Computed values

Formula & Symmetry & System & expt. & Functional & Remark & Result \\
\hline
TaTi2Fe3Co3Si3 & Imm2 & - & - & DFT-PBEsol & - & density of states within about 0.4 eV of the Fermi energy 0.526 states/eV per atom; spin polarization around the Fermi energy 64.37 %; shear modulus (VRH average) 93.09 GPa; Hill Young's modulus EH 247.5 GPa; highest zone-center phonon frequency of the computed cell 362.1 cm⁻¹; maximum site-projected spin moment 0.779 Bohr magnetons \\
ordered Cd0.2Hg0.8Se0.8Te0.2 & Imm2 & - & - & r²SCAN+rVV10 & - & volume per atom 30 Å³/atom \\
ZrV2C2 & Immm & - & - & DFT-PBEsol & - & lowest optical phonon frequency at Γ (imaginary shown as negative) 187.5 cm⁻¹; total EPC strength λ 0.205; electron mean free path λ (300 K) 11.73 nm \\
Ti-Ta-V-Mn compound Ti4TaV3Mn2 & Amm2 & - & - & PET-OMAD-S (machine-learned potential) & without LO-TO splitting & highest Γ-point phonon frequency 297 cm⁻¹ \\
OSe3Sr4 & Pmmm & - & - & DFT-r2SCAN & - & harmonic average of the effective mass of holes over crystal directions 0.632 m₀ \\
La-Ta-Ru compound LaTa2Ru3 & P4/mmm & - & - & OFR2 & - & density of states within about 0.2 eV of the Fermi energy 0.651 states/eV per atom \\
La-Pt-Al compound LaPtAl3 & I4mm & - & - & DFT-HSE06 & - & elastic constant C33 163.7 GPa; elastic constant C44 52.24 GPa; ν (Hill average) 0.282; longitudinal sound speed in the polycrystalline material 4.923 km s⁻¹; transverse elastic wave velocity in the polycrystal 2.714 km s⁻¹; elastic-constant Debye temperature TD 329.7 K \\
silicon diselenide & Fdd2 & in the unit cell of GeSe2 & unstrained SiSe2 (bulk chain structure of edge-sharing tetrahedra, Ibam): highest zone-centre phonon = 515 cm⁻¹ (Raman) & DFT-PBEsol & without LO-TO splitting & highest Γ-point phonon frequency 470 cm⁻¹ \\